Simulation summary

With DFT (PBEsol), we obtain for tetragonal HgWO4 (space group I41/a) an average volume per atom of 12.9 Å³/atom. Experiment gives HgWO4 (C2/c) a volume of 13.47 Å³/atom (295 K, diffraction).
With DFT (r2SCAN), we obtain for tetragonal NbPdZn2 (space group P4/mmm) a formation energy from the elements of -0.31 eV per atom.
With SevenNet-l3i5 (machine-learned potential), we obtain for hexagonal SrNi2Al3 (space group P6/mmm) an elastic constant C44 of 53.39 GPa, a Poisson's ratio (Voigt–Reuss–Hill average) of 0.323, a polycrystalline longitudinal sound velocity of 5.311 km/s, a vt (polycrystal) of 2.714 km/s and an elastic Debye temperature θD of 349.5 K.
With MACE-MPA-0 (machine-learned potential), we obtain for ZnY2O4 (space group Fd-3m) a K0 of 127 GPa.
Calculations on NaLi3Se2 (space group P-4m2) with r²SCAN+D3(BJ) yield a computed minimum vertical band gap of 3.579 eV.
With GAM, we obtain for orthorhombic MgPtO3 (space group Cmcm) a directionally averaged hole effective mass (harmonic mean) of 2.281 m_0.
Calculations on cubic Mg3CdTe4 (space group P-43m) (uniaxial ε_[111] = -1.5%, ε⊥ = 0) with SCAN yield a computed bandgap energy of 2.27 eV. Measurements on Mg3CdTe4 (alloy, F-43m) find a band gap of 2.8 eV (film).
Calculations on Sn4Ge3PbSi2 (space group R3m) with DFT (r2SCAN) yield a density of electronic states g(E) within roughly 0.4 eV on either side of the Fermi level of 0.105 states/eV per atom, a highest phonon frequency at q = 0 for the cell used in the calculation of 335.6 1/cm and a formation energy referenced to the R3m phases of Sn4Ge3Si3 and Sn4Ge3Pb3 of 34.98 meV per atom.
With PET-OMAD-S (machine-learned potential), we obtain for trigonal ZrTi4NbN6 (space group P3m1) an average volume per atom of 9.9 Å³/atom.
With PET-MAD-S 1.6 (machine-learned potential), we obtain for orthorhombic HfGe2 (space group Cmcm) (+1.5% equibiaxial strain in (001)) an average volume per atom of 18.1 Å³/atom. Experimentally, unstrained HfGe2 (Cmcm) has a volume of 18.03 Å³/atom (diffraction).
With rev-vdW-DF2, we obtain for orthorhombic AsH (space group Ama2) (remark: doubtful: it relaxed to a cell whose proportions differ from the given one's by over 8%; without LO-TO splitting) a top zone-centre optical mode of 2039 1/cm.
Calculations on ScInCdSe3 (space group Cmcm) with DFT (PBEsol) (remark: without LO-TO splitting) yield a top zone-centre optical mode of 244 1/cm.
Calculations on monoclinic Sr2LuSbO6 (space group C2/m) with AM05 (remark: doubtful) yield a directionally averaged hole effective mass (harmonic mean) of 1.458 m_0.
Calculations on rhombohedral Pb3MgSe2Te2 (space group R3m) with DFT (PBEsol) yield a formation energy from the elements of -0.57 eV per atom.
With hybrid DFT (HSE06), we obtain for orthorhombic In2S (space group Cmcm) ((001) in-plane biaxial strain of -4.5%, no out-of-plane cell relaxation) a density of electronic states g(E) within roughly 0.2 eV on either side of the Fermi level of 0.174 states/eV per atom, an E_strained − E_unstrained of 46.78 meV per atom and an average of the two in-plane principal stresses (tension taken as positive) of -7.667 GPa.
Calculations on Cs2Rb2BeP2 (space group R-3m) with DFT (r2SCAN) yield a mean electronic dielectric constant ε∞ of 4.291 and a long-wavelength index of refraction (isotropic average) of 2.071.